Computed values

Task: estimate the MEAM (force field) result for Pt (Fm-3m) (-1% biaxial strain in the (001) plane).
Answer: energy relative to the unstrained cell 2.526 meV/atom and mean in-plane stress, positive in tension -2.768 GPa

Q: What does LDA give for ordered Cd0.5Hg0.5S (#156) (under uniaxial strain of +2% in the [11-20] direction)?
A: The energy relative to the unstrained cell is 1.378 meV/atom and the uniaxial stress, positive in tension is 0.917 GPa.

Q: What does PBE give for In2GaP3 (#8) (remark: without LO-TO splitting)?
A: The highest zone-center phonon is 340 cm-1.

Q: What does r²SCAN give for Ti2NbVSi8 (#21)?
A: The volume is 13.7 Å³/atom.

Task: estimate the PBE result for ordered GeS0.5Te0.5 (#8).
Answer: theoretical smallest direct gap 0.629 eV

Q: What does SevenNet-l3i5 (machine-learned potential) give for In3Na5O4 (#6) (remark: without LO-TO splitting)?
A: The highest zone-center phonon is 449 cm-1.

Q: What does PBE give for Mn2GaAlGe2 (#99) (remark: doubtful: it includes the strain energy of another functional's geometry)?
A: The formation energy is -0.12 eV/atom.

Task: estimate the PET-OMat-S (machine-learned potential) result for HfZr2N3 (#71) ((100) plane strained biaxially by -1%).
Answer: volume 11.8 Å³/atom

Q: What does r²SCAN give for AuTe2I (#51) (+1.5% [010]/[100] shear strain)?
A: The mean distance to the nearest neighbour is 2.889 Å, the shortest distance from Au to its first shell of neighbours is 2.710 Å and the longest distance from Au to its first shell of neighbours is 2.716 Å.

Q: What does PBE+D3(BJ) give for MoTaS2Se2 (P3m1) (on the lattice of MoReS2Se2)?
A: The mean distance to the nearest neighbour is 2.455 Å and the mean distance from the Ta site to its 6 nearest neighbours is 2.496 Å.

Task: estimate the PBEsol result for ordered ZnS0.5Te0.5 (#186).
Answer: volume 23.5 Å³/atom

Task: estimate the AM05 result for SiC (#156) (remark: doubtful: it includes the strain energy of another functional's geometry).
Answer: energy relative to the P63mc structure 0.98 meV/atom

Q: What does LAK give for FeB-type TiSi (under uniaxial strain of +0.8% in the [010] direction)?
A: The density of states within about 0.2 eV of the Fermi level is 0.259 states/eV per atom.

Task: estimate the PBEsol result for ScGaAl2N4 (#156).
Answer: electron effective mass 0.94 m_e

Q: What does PET-MAD-S 1.6 (machine-learned potential) give for Bi (#229)?
A: The volume is 31.0 Å³/atom.
Measurements on Bi (R-3m) find a volume of 35.38 Å³/atom (diffraction).

Q: What does LDA give for MgAuGa (#189) ((11-20) plane strained biaxially by -1%)?
A: The density of states within about 0.2 eV of the Fermi level is 0.283 states/eV per atom.

Task: estimate the PBE result for Ba2ScNbO6 (#123).
Answer: volume 14.4 Å³/atom

Task: estimate the PET-OMat-S (machine-learned potential) result for NaSb (#194) (starting prototype: NiAs).
Answer: formation energy 0.15 eV/atom
Experimentally, NaSb (P21/c) has a formation enthalpy of -66.11 kJ/mol (selected value of Hultgren et al.).

Q: What does PBE give for LaZn2AlAs (#129) (in the LaZn2InAs lattice)?
A: The mean distance to the nearest neighbour is 2.755 Å and the mean distance from the Al site to its 5 nearest neighbours is 2.648 Å.

Task: estimate the HSE06 result for LaOI (#129).
Answer: theoretical smallest direct gap 4.460 eV
Measurements on LaOI (P4/nmm) find an optical gap of 4.82 eV (powder, diffuse reflectance edge).

Q: What does r²SCAN give for CoPd3GeSi3 (#6) (at 8 GPa)?
A: The volume is 13.7 Å³/atom.

Q: What does PW91 give for an ultrathin sheet of HfSe2?
A: The ionization potential is 5.63 eV.

Task: estimate the PET-OMAD-S (machine-learned potential) result for AgCuCl2 (P3m1) (at 6 GPa).
Answer: volume 18.5 Å³/atom

Q: What does r²SCAN give for W2TiSi3 (#8)?
A: The density of states within about 0.2 eV of the Fermi level is 0.337 states/eV per atom.

Q: What does r2SCAN+D3(BJ) give for SnO2 (#152)?
A: The electron effective mass is 0.32 m_e.
Experimentally, SnO2 (rutile, P42/mnm) has an electron mass of 0.24 m_e.

Q: What does PET-OMat-S (machine-learned potential) give for MgCd3S3Se (R3m)?
A: The shear modulus (Hill average) is 17.37 GPa, the Young's modulus (Hill average) is 46.78 GPa, the elastic constant C11 is 76.49 GPa, the elastic constant C12 is 41.28 GPa, the elastic constant C13 is 34.49 GPa and the elastic constant C33 is 83.05 GPa.

Q: What does PET-MAD-S 1.6 (machine-learned potential) give for ordered Si0.5Ge0.5 (#166)?
A: The lowest optical phonon at the zone centre (negative if imaginary) is 80.90 cm⁻¹.

Task: estimate the RPBE result for antiperovskite Fe3NiN (at 6 GPa) (remark: doubtful).
Answer: density of states at the Fermi level 1.328 states/eV per atom

Q: What does r²SCAN give for MgVAsO6 (Cm)?
A: The shortest distance from As to its first shell of neighbours is 1.651 Å and the longest distance from As to its first shell of neighbours is 1.868 Å.

Task: estimate the SevenNet-l3i5 (machine-learned potential) result for Li2TaNbO6 (#148) ((0001) plane strained biaxially by -1%).
Answer: energy relative to the unstrained cell 1.569 meV/atom and mean in-plane stress, positive in tension -2.292 GPa

Task: estimate the WC result for Sr3Hf2SnO9 (#164) ((0001) plane strained biaxially by -0.8%).
Answer: electron effective mass 0.40 m_e

Task: estimate the MACE-MPA-0 (machine-learned potential) result for CaTiO3 (#160).
Answer: volume 12.0 Å³/atom
In experiments on CaTiO3 (Pnma), the volume is 11.18 Å³/atom (298 K, diffraction).